Simulation summary

At the DFT-HSE06 level, a (1 0 0)-oriented PbFCl-type barium hydride chloride surface (6.6 Å thick film) shows a calculated minimum vertical band gap of 4.575 eV. At the DFT-HSE06 level, the (11-20) surface of Cd3SSeTe (P3m1) (4.3 Å film) shows a calculated minimum vertical band gap of 2.891 eV. According to DFT-HSE06, the (11-20) surface of SrCeO3 (P3m1) (5.7 Å film) has a calculated minimum vertical band gap of 3.699 eV. According to vdW-DF-cx, In2AlP3 (P3m1) has a calculated minimum vertical band gap of 1.026 eV. According to PBE+D3(BJ), tin monoxide (Pmn21) has a calculated minimum vertical band gap of 1.861 eV. When SnO (P4/nmm) is measured, the smallest direct gap is 2.5 eV. At the PW91 level, ferroelectric lithium tantalate shows a calculated minimum vertical band gap of 3.597 eV. Experimentally, LiTaO3 (R3c) has a smallest direct gap of 4.9 eV (298 K). According to RPBE+D3, a (11-20) film of CdHgS2 (about 8 Å thick ({110} on the underlying cubic axes), with Se for the outermost S) has a calculated minimum vertical band gap of 1.109 eV. According to HSE06@PBE, a two-dimensional (2D) nanosheet of ordered SnS1.5Se0.5 (Cm) (2L) has a calculated minimum vertical band gap of 1.748 eV. At the HSE06@PBE level, a (11-20)-oriented PbSnSeTe surface (R3m) (6.6 Å thick film) shows a calculated minimum vertical band gap of 0.936 eV. At the rev-vdW-DF2 level, a two-dimensional (2D) nanosheet of boron nitride (Fmm2) (number of layers: 1) shows a calculated minimum vertical band gap of 4.690 eV. Experimentally, BN (hexagonal (layered), P63/mmc) has a smallest direct gap of 6.42 eV (film, 300 K, photocurrent excitation spectroscopy). According to GLLB-SC, zinc-blende GaP (F-43m) has a calculated minimum vertical band gap of 3.039 eV. Experimentally, GaP (F-43m) has a smallest direct gap of 2.78 eV (zincblende, 300 K). According to PBE0@PBE, a two-dimensional (2D) nanosheet of orthorhombic germanium monosulfide (3L) has a calculated minimum vertical band gap of 2.656 eV. In the lab, bulk GeS (Pnma) shows a smallest direct gap of 1.6 eV (single crystal, room-temperature absorption). According to PBE+U, a (0001)-oriented ilmenite-type zinc metatitanate surface (R-3) (9.2 Å thick film) has a calculated minimum vertical band gap of 3.597 eV. In the lab, bulk ZnTiO3 (R-3) shows a band gap of 3.06 eV. According to PBE0@PBE, a two-dimensional (2D) nanosheet of indium monosulfide (P-6m2) (number of layers: 1) has a calculated minimum vertical band gap of 3.502 eV. As measured, bulk InS (β, orthorhombic) has a smallest direct gap of 2.58 eV. According to DFT (LDA), a (10-10)-oriented Cd3Zn3TeS2Se3 surface (P31m) (12.6 Å thick film) has a calculated minimum vertical band gap of 1.534 eV. At the PBE0@PBE level, a two-dimensional (2D) nanosheet of gallium(II) sulfide (P63mc) (2L) shows a calculated minimum vertical band gap of 3.704 eV. Experimentally, bulk GaS (P63/mmc) has a smallest direct gap of 3.05 eV. According to HSEsol, ZB indium phosphide has a calculated minimum vertical band gap of 1.392 eV. Measurements on it find a band gap of 1.42 eV (zincblende). According to PBE+D3(BJ), a sheet of SiS2 (P21/c) (2 layers) has a calculated minimum vertical band gap of 3.322 eV. At the DFT-PBEsol level, a (0 1 0)-oriented gold(III) oxide surface (Fdd2) (6.4 Å thick film) (remark: doubtful: the gap is so narrow that the bands may be crossed or inverted) shows a calculated minimum vertical band gap of 0.174 eV. At the DFT-HSE06 level, Ge2TeSe (R3m) shows a calculated minimum vertical band gap of 0.673 eV. At the DFT-HSE06 level, a (0001)-oriented hexagonal diamond silicon surface (P63/mmc) (slab thickness 9.5 Å, H-passivated) shows a calculated minimum vertical band gap of 2.125 eV. As measured, bulk Si (crystalline silicon, Fd-3m) has a smallest direct gap of 3.35 eV (E0' transition). According to HSE06@PBE, the (11-20) surface of CdMgSSe (P3m1) (6.3 Å film) has a calculated minimum vertical band gap of 3.349 eV. According to PBE+rVV10L, a sheet of SnPtSe4 (C2/m) (1 layer) has a calculated minimum vertical band gap of 1.245 eV. At the DFT-HSE06 level, a (110)-oriented film of BaMg2N2 (~11 Å thick, indexed on the ordered crystal's axes, outermost Ba replaced by Ca) shows a calculated minimum vertical band gap of 0.637 eV. According to DFT-PBEsol, the (010) surface of Li2ScBiS4 (C2/m) (3.8 Å film) has a calculated minimum vertical band gap of 2.818 eV. According to HSE06@PBE, a (11-20) film of CdZnS2 (about 8 Å thick (on the ordered crystal's own axes), with Te for the outermost S) has a calculated minimum vertical band gap of 3.122 eV. At the DFT-PBEsol level, the (100) surface of Cd2Hg2ZnS5 (Imm2) (6.1 Å film) shows a calculated minimum vertical band gap of 1.221 eV. According to HSE06@PBE, a (1 0 0)-oriented ordered SnS0.5Se0.5 surface (Pmn21) (8.2 Å thick film) has a calculated minimum vertical band gap of 1.570 eV. According to PBE+D3(BJ), a two-dimensional (2D) nanosheet of Ge2CO2 (I-4m2) (number of layers: 1) has a calculated minimum vertical band gap of 1.701 eV. At the PBEsol+D3(BJ) level, a sheet of Sb2Se2Te (R3m) (2 layers) shows a calculated minimum vertical band gap of 0.428 eV. According to DFT (LDA), the (100) surface of SnSi3 (Pmma) (8.0 Å film, hydrogen-capped) has a calculated minimum vertical band gap of 0.706 eV. According to PBE+D3, a two-dimensional (2D) nanosheet of ordered InTe0.5Se0.5 (Cm) (2L) has a calculated minimum vertical band gap of 0.968 eV.